compound; space group; method; volume at 300 K with vibrations by PBEsol [Å³ per atom]; measured
ScRu2Al; Fm-3m; PBEsol, at 300 K with vibrations; 14.65; -
Hg5 Mg3 Zr1; I4mm; PBEsol, at 300 K with vibrations; 20.79; -
Al8 C3 N4; R-3m; PBEsol, at 300 K with vibrations; 11.15; volume = 10.93 Å³/atom (diffraction)
DySb; Fm-3m; PBEsol, at 300 K with vibrations; 28.65; volume = 29.12 Å³/atom (diffraction)
As3 Cs2 Mo3; P-6m2; PBEsol, at 300 K with vibrations; 27.83; -
Ba1 Cs1 Os4 P4; P4/mmm; PBEsol, at 300 K with vibrations; 21.01; -
Ho1 In6 Na1; Fm-3m; PBEsol, at 300 K with vibrations; 24.44; -
Th3Si2; P4/mbm; PBEsol, at 300 K with vibrations; 24.91; volume = 25.50 Å³/atom (diffraction)
Sc2PtGa3; P3m1; PBEsol, at 300 K with vibrations; 17.58; -
Ge1 La3 Tl4; I4/mcm; PBEsol, at 300 K with vibrations; 28.39; -
C1 Ge3 Hf3 Nb2; P63/mcm; PBEsol, at 300 K with vibrations; 15.96; -
Ge1 Ir4 Zn3; Im-3m; PBEsol, at 300 K with vibrations; 13.59; -